When InGa₃As₄ (Pmm2, orthorhombic) (ε_biax = -0.5% in the (010) plane) is calculated with r²SCAN (remark: without LO-TO splitting), the highest Γ-point phonon frequency is 267 cm^-1.

When Ga3N2As (P3m1) (-1% biaxial strain in the (10-10) plane) is calculated with PET-MAD-S 1.6 (machine-learned potential) (remark: without LO-TO splitting), the highest Γ-point phonon frequency is 681 cm^-1.

We ran r²SCAN on SrCuAsF (P4/nmm) (+1.12% shear strain between [100] and [001]) (remark: without LO-TO splitting) and found that its highest Γ-point phonon frequency is 295 cm^-1.

When TaIr5 (Cmmm) is calculated with GGA-PBEsol (remark: without LO-TO splitting), the highest Γ-point phonon frequency is 209 cm^-1.

We ran GGA-PBEsol on Nb₂Ru₃Co (R3̄m, rhombohedral) (fixed Nb₂Fe₃Co cell) (remark: without LO-TO splitting) and found that its highest Γ-point phonon frequency is 464 cm^-1.

When Nb5Mo3 (P4/mmm) (at 6 GPa) is calculated with PET-OMat-S (machine-learned potential) (remark: without LO-TO splitting), the highest Γ-point phonon frequency is 259 cm^-1.

When MoSi2-type Au₂Al (ε_biax = +1% in the (110) plane) is calculated with HSE (remark: without LO-TO splitting), the highest Γ-point phonon frequency is 215 cm^-1.

We ran HSE06+D3 on 2H-SnS2 (P-3m1) (remark: without LO-TO splitting) and found that its highest Γ-point phonon frequency is 354 cm^-1. Measurements on it find a highest zone-centre phonon of 339 cm⁻¹ (single crystal, room-temperature far-infrared reflectivity).